compound & space group & system & functional & cell volume per atom [Å³ per atom] & lab value \\
\hline
Ca₂AlNbO₆ & P2₁/c & - & r2SCAN & 11.1 & - \\
Zr₂BN & P6₃/mmc & - & r2SCAN & 13.0 & - \\
CsPd4Se2Cl4 & P-42m & - & r2SCAN & 26.4 & - \\
Bi₁₉Sb₅Se₃₆ & Pm & no spin & r²SCAN+rVV10 & 29.2 & - \\
Sc₆Mg₆ReAu₁₁Sn₁₂ & Pm & - & r2SCAN & 22.5 & - \\
magnesium heptaboride & Cmmm & - & r²SCAN+rVV10 & 8.4 & MgB7 (Imma): volume 7.95 Å³/atom (293 K, diffraction) \\
NiPd4SnSi & P4/mmm & - & r2SCAN & 15.1 & - \\
Sr4PdO5 & I4/m & - & r2SCAN & 15.9 & - \\
Ni17Rh2O20 & P1 & - & r²SCAN+U & 9.4 & - \\
CsTi₂As₂O & Pmmn & - & r2SCAN & 27.9 & - \\
Sr4RuO6 & R-3c & - & r2SCAN & 14.8 & - \\
ThCN & C2/m & - & r2SCAN & 17.0 & - \\